Calculated properties

Task: estimate the DFT-r2SCAN result for FePt12In3 [P4/mmm].
Answer: volume 16 Å³/atom

Q: What does r2SCAN+rVV10 give for C$_{8}$H$_{7}$BrO$_{3}$ [C2/c]?
A: The volume is 10 Å³/atom.

Q: What does r2SCAN+U give for KSrNpO4 [#107]?
A: The volume is 17 Å³/atom.

Task: estimate the DFT-r2SCAN result for MgNb2O6 [C2/m].
Answer: volume 12 Å³/atom
In the lab, MgNb2O6 (Pbcn) shows a volume of 11.31 Å³/atom (diffraction).

Q: What does DFT-r2SCAN give for ZrNiIrZn [I-4m2]?
A: The volume is 15 Å³/atom.

Task: estimate the DFT-r2SCAN result for Ca$_{2}$GaAlO$_{5}$ [Cmc2$_{1}$].
Answer: volume 11 Å³/atom

Task: estimate the r2SCAN+U result for Gd2Cu(SeO3)4 [P21/c].
Answer: volume 15 Å³/atom
As measured, it has a volume of 14.70 Å³/atom (diffraction).

Task: estimate the DFT-r2SCAN result for Y2W4Al3C3 [C2/c].
Answer: volume 15 Å³/atom

Task: estimate the DFT-r2SCAN result for Ce$_{3}$Si$_{6}$N$_{11}$ [P4bm].
Answer: volume 12 Å³/atom

Task: estimate the r2SCAN+rVV10 result for LiMn$_{2}$ZrSe$_{6}$ [P-3m1].
Answer: volume 21 Å³/atom

Task: estimate the DFT-r2SCAN result for V$_{2}$Al [I4/mmm].
Answer: volume 14 Å³/atom

Q: What does DFT-r2SCAN give for YMgCo2Ni2 [Imm2]?
A: The volume is 14 Å³/atom.

Q: What does r2SCAN+U give for Li$_{6}$Fe$_{5}$O$_{12}$ [C2]?
A: The volume is 9 Å³/atom.

Q: What does DFT-r2SCAN give for Eu3NpO7 [P-1]?
A: The volume is 15 Å³/atom.

Task: estimate the DFT-r2SCAN result for LaNiPdP$_{2}$ [P4/nmm].
Answer: volume 17 Å³/atom

Q: What does DFT-r2SCAN give for Hf$_{6}$PdSe$_{2}$ [P-62m]?
A: The volume is 19 Å³/atom.

Q: What does DFT-r2SCAN give for HfCo$_{4}$Zn [F-43m]?
A: The volume is 13 Å³/atom.

Task: estimate the r2SCAN+rVV10 result for Cs$_{8}$Au$_{3}$Cl$_{4}$ [C2/m].
Answer: volume 47 Å³/atom

Task: estimate the DFT-r2SCAN result for RaEuZr2O6 [#123].
Answer: volume 15 Å³/atom

Task: estimate the DFT-r2SCAN result for MgSc3Hf2N6 [C2/m].
Answer: volume 11 Å³/atom

Q: What does r2SCAN+rVV10 give for PaHSBr [R3m]?
A: The volume is 22 Å³/atom.

Task: estimate the DFT-r2SCAN result for MnFeSb [Pnma].
Answer: volume 18 Å³/atom

Q: What does DFT-r2SCAN give for Rb$_{2}$KHgF$_{5}$ [Immm]?
A: The volume is 21 Å³/atom.

Q: What does DFT-r2SCAN give for Cm2OS2 [P21/c]?
A: The volume is 21 Å³/atom.

Q: What does DFT-r2SCAN give for Ca8Ir2In [C2]?
A: The volume is 32 Å³/atom.

Q: What does DFT-r2SCAN give for La$_{2}$Pd$_{4}$Sn$_{3}$Sb [P-4m2]?
A: The volume is 23 Å³/atom.

Q: What does DFT-r2SCAN give for Sc7SbS5 [Cmcm]?
A: The volume is 19 Å³/atom.

Task: estimate the r2SCAN+rVV10 result for Rb3YSb2Se6 [C2/m].
Answer: volume 30 Å³/atom

Q: What does DFT-r2SCAN give for Sr2Pd5Sb2 [P4/mmm]?
A: The volume is 22 Å³/atom.

Q: What does DFT-r2SCAN give for LiAg$_{4}$F$_{7}$ [P1]?
A: The volume is 13 Å³/atom.

Task: estimate the DFT-r2SCAN result for LaMgNi$_{10}$ [Pmmm].
Answer: volume 13 Å³/atom

Task: estimate the DFT-r2SCAN result for BaAgAu2Zn2 [P-3m1].
Answer: volume 22 Å³/atom